According to r²SCAN, substitutional Ba on the Sr site (Ba_Sr) in cubic SrSi2 (with 6.25% barium) has a cell parameter a of 6.556 angstrom, an average distance from the impurity site to the 8 nearest atoms of 3.335 angstrom and a relative change in volume per atom of 0.764 %.
At the SevenNet-l3i5 (machine-learned potential) level, As2 Ga1 In1 in P3m1 shows a heat of formation of -0.3 eV atom⁻¹.
According to DFT-LDA, D023 ZrAl3 (remark: doubtful: it includes the strain energy of another functional's geometry) has a heat of formation of -0.5 eV atom⁻¹. In experiments on it, the formation enthalpy is -206 kJ/mol, or -0.535 eV per atom (at 298 K, by solution calorimetry).
At the HSE06@PBE level, the (11-20) facet of Bi1 Na1 S1 Se1 in R3m (4.1 Å thick film) shows a calculated energy gap of 2.9 eV.